DFT results

Within revPBE+D3(BJ), 1T-Se₂Sn (+2.4% biaxial strain in the (0001) plane, other dimensions held) (remark: without LO-TO splitting) is found to have a highest optical phonon frequency at Γ of 234 cm⁻¹.
Within GGA-PBE, 2H-GeSi (remark: without LO-TO splitting) is found to have a highest optical phonon frequency at Γ of 399 cm⁻¹. Measurements on Si0.5Ge0.5 (diamond-type random alloy, Fd-3m) find a highest zone-centre phonon of 490 cm⁻¹ (film, 300 K, Raman scattering).